DFT results

| Compound | Symmetry | System | Method | Theoretical Eg [eV] | experiment |
|---|---|---|---|---|---|
| Ba3As6N8O6 | P-3 | - | SCAN | 3.45 | - |
| ordered Cd₀.₂Hg₀.₈Te | Imm2, orthorhombic | - | r2SCAN0 | 0.89 | Cd0.2Hg0.8Te (alloy, F-43m): band gap = 0.15 eV (295 K, standard empirical value) |
| ordered Sn₀.₅Ge₂.₅C | Cmm2, orthorhombic | under 4 GPa | HSE12s | 0.00 | - |
| Co4Sb4TeSe3 | R3 | - | revPBE0 | 1.93 | - |
| Bi₂Se₃ (bismuth triselenide) | C2/m, monoclinic | - | DD-r2SCANH | 0.86 | Bi2Se3 (tetradymite, R-3m): band gap = 0.27 eV (298 K) |
| In3Ga2AlSb6 | C222 | - | PBEsol+D3 | 0.00 | - |
| ScInGaN₃ | P3m1, trigonal | under 12 GPa | r2SCAN meta-GGA | 2.15 | - |
| Pd₅AuCu₂ | I4/mmm, tetragonal | - | r2SCAN meta-GGA | 0.00 | - |